First-principles data

Experiment gives CsYCdSe3 (Cmcm) an optical gap of 2.54 eV (for light along the 11.1 Å axis, at an unstated temperature, by optical absorption, on a single crystal). HSE06 predicts that CsYCdSe3 (space group Cmcm) (on the r2SCAN+rVV10 structure) has a computed band gap of 3.14 eV.
Experiment gives CaMoO4 (I41/a) a = 5.226, c = 11.43 Å (scheelite, 298 K, X-ray diffraction). r²SCAN0 predicts that scheelite-type calcium molybdate has a lattice constant a of 5.203 Å and a lattice constant c of 11.332 Å.
Measurements on Sb2S3 (Pnma) find a band gap of 1.7 eV (0 K). LDA predicts that stibnite Sb2S3 (space group Pnma) has a computed band gap of 1.08 eV.
As measured, SrO (Fm-3m) has a formation enthalpy of -590.4 kJ/mol, or -3.06 eV/atom (298 K). PBE predicts that rocksalt strontium oxide (space group Fm-3m) has a formation energy of -2.72 eV per atom.
In experiments on Ta (Im-3m), the volume is 18.06 Å³/atom (diffraction). HSEsol predicts that body-centered cubic tantalum has a volume of 17.6 Å³ per atom.
As measured, Li3N (P6/mmm) has a formation enthalpy of -166.1 kJ/mol, or -0.4304 eV/atom (powder, high-temperature oxide melt drop solution calorimetry). HSE06 gives Li<sub>3</sub>N (lithium nitride) (space group P6/mmm) a formation energy of -0.38 eV per atom.
In the lab, NiP2 (C2/c) shows a = 6.374, b = 5.616, c = 5.629 Å (single crystal, 100 K, single-crystal X-ray diffraction, on the paper's own axes). r²SCAN0 predicts that monoclinic nickel diphosphide has a lattice constant a of 6.461 Å, a lattice constant b of 5.552 Å, a lattice constant c of 5.582 Å and a cell angle β of 118.98 degrees.
HSEsol predicts that LuCoC<sub>2</sub> (space group Amm2) has a spin moment of Co of 0.00 μB.
In the lab, Cu2CdGeS4 (Pmn21) shows a volume of 19.85 Å³/atom (diffraction). rev-vdW-DF2 predicts that wurtzite-stannite copper cadmium germanium sulfide has a volume of 20.0 Å³ per atom.
Experiment gives KF (Fm-3m) a formation enthalpy of -568.61 kJ/mol (B1, 298 K). r²SCAN gives B1 potassium fluoride a formation energy of -2.94 eV per atom.
PBEsol predicts that NiSO4·H2O (space group C2/c) (remark: in its own antiferromagnetic order) has a magnetic moment of 0.00 μB per atom.
r²SCAN with independent particles and HSE06's gap, at 589 nm predicts that double perovskite barium magnesium tungstate (space group Fm-3m) (r2SCAN-optimized structure) has a refractive index of 2.14 and a birefringence of 0.000.